| compound | space group | experimental value | theory | result |
|---|---|---|---|---|
| monoclinic Ag1 O10 P2 V2 | P2₁/c | volume 12.06 Å³/atom (diffraction) | r2SCAN+U | average volume per atom 12.0 Å^3/atom |
| orthorhombic Ni1 Sc1 | Cmcm | - | r2SCAN | unscreened free-electron (Drude) plasma energy 4.51 eV; lowest unscreened intraband plasma energy over electric-field directions 3.07 eV; lowest bulk plasmon energy 11.71 eV; plasmonic quality factor −ε1/ε2 at 633 nm 0.05; solar-weighted absorptance of an optically thick sample 41 %; daylight transmittance of a 10 nm film 25 % |